First-principles data

When orthorhombic Hf1 Se8 Sn3 (Cmmm) is calculated with MACE-MPA-0 (machine-learned potential), the bulk modulus is 40 GPa.
When trigonal Mo1 O9 W2 (P-3m1) is calculated with MACE-MPA-0 (machine-learned potential), the bulk modulus is 200 GPa.
When VBrCl (Cm) is calculated with MACE-MPA-0+D3(BJ) (machine-learned potential) (remark: doubtful), the bulk modulus is 26 GPa.
We ran PBE on cubic cobalt (Fm-3m) and found that its bulk modulus is 217 GPa. In the lab, it shows a bulk modulus of 182 GPa (300 K).
When hexagonal In2 Mg2 O5 (P6_3/mmc) is calculated with PBE, the bulk modulus is 127 GPa.
We ran CHGNet 0.3.0 (machine-learned potential) on rhombohedral Cd2 Co1 Mg1 O4 (R3m) (remark: not the ground state) and found that its bulk modulus is 88 GPa.
We ran LDA on zincblende zinc(II) selenide and found that its bulk modulus is 71 GPa. Experiment gives it a bulk modulus of 61.8 GPa.
When rhombohedral Cu1 Na1 Nb2 O6 (R3) is calculated with SevenNet-l3i5 (machine-learned potential), the bulk modulus is 132 GPa.
When rhombohedral Al2 Bi1 P1 (R3m) (same cell size and shape as Al2PSb) is calculated with PET-OMat-S (machine-learned potential), the bulk modulus is 64 GPa.
We ran rev-vdW-DF2 on rhombohedral Bi1 S3 Sb1 (R3m) and found that its bulk modulus is 36 GPa.
We ran PBEsol on rutile stannic oxide (P4_2/mnm) and found that its bulk modulus is 182 GPa. Measurements on it find a bulk modulus of 212.31 GPa (rutile, 298 K, adiabatic, Hill average from single-crystal constants, ultrasonic pulse).
When orthorhombic Hf2 Nb1 Sc1 (Pmm2) is calculated with MACE-MPA-0 (machine-learned potential), the bulk modulus is 112 GPa.
We ran PBE on alpha-HScO2 (Pnma) and found that its bulk modulus is 98 GPa. In the lab, HScO2 (Pnma) shows a bulk modulus of 101 GPa (powder, in situ X-ray diffraction to 4.12 GPa).
We ran PBEsol on trigonal Ba3 O9 Ti2 Zr1 (P-3m1) and found that its bulk modulus is 173 GPa.
When cubic potassium hexachlorotungstate(IV) (Fm-3m) is calculated with PET-OMAD-S (machine-learned potential), the bulk modulus is 16 GPa.
We ran PBEsol on trigonal As2 Ga1 In1 (P3m1) and found that its bulk modulus is 60 GPa.
When Ga3Al2P2Sb3 (Imm2) is calculated with PET-MAD-S 1.6 (machine-learned potential), the bulk modulus is 59 GPa.
When PbLaAlO4 (I4mm) is calculated with PBEsol, the bulk modulus is 157 GPa.
When tetragonal Cd4 Mg1 O5 (I-4) is calculated with MACE-MPA-0 (machine-learned potential), the bulk modulus is 96 GPa.
We ran LDA on Zn4Se3Te (Pmm2) and found that its bulk modulus is 67 GPa.
We ran PBEsol on TiSi2C3 (Cmc21) and found that its bulk modulus is 198 GPa.
We ran MACE-MPA-0 (machine-learned potential) on monoclinic La1 Nb1 O8 Ta1 Y1 (P2) and found that its bulk modulus is 131 GPa.
When cubic Cu3 Pt1 (Pm-3m) is calculated with PBEsol, the bulk modulus is 197 GPa.
We ran PET-OMat-S (machine-learned potential) on tetragonal Cr4 N5 Zr1 (I4/mmm) and found that its bulk modulus is 183 GPa.
We ran r2SCAN on hexagonal close-packed palladium and found that its bulk modulus is 184 GPa. Experiment gives Pd (Fm-3m) a bulk modulus of 182 GPa (293 K).
When ZnSiN2 (P3m1) is calculated with PBEsol, the bulk modulus is 184 GPa.
When Cd2ZnTe3 (P3m1) is calculated with MACE-MPA-0 (machine-learned potential), the bulk modulus is 37 GPa.
When stishovite (silicon dioxide) (P4_2/mnm) is calculated with PBE (remark: doubtful), the bulk modulus is 271 GPa. Experiment gives SiO2 (P42/mnm) a bulk modulus of 288 GPa (stishovite, isothermal, based on K' = 6).
When hexagonal Ge1 Si1 (P6_3/mmc) is calculated with PBEsol, the bulk modulus is 81 GPa.
When hexagonal diamond silicon (P6_3/mmc) is calculated with LDA, the bulk modulus is 94 GPa. In the lab, Si (diamond structure, Fd-3m) shows a bulk modulus of 102 GPa (single crystal).
We ran PBEsol on LuAl2GaO6 (R3) and found that its bulk modulus is 198 GPa.
When orthorhombic Nb1 P2 Ta1 (Imm2) is calculated with SevenNet-0 (machine-learned potential), the bulk modulus is 193 GPa.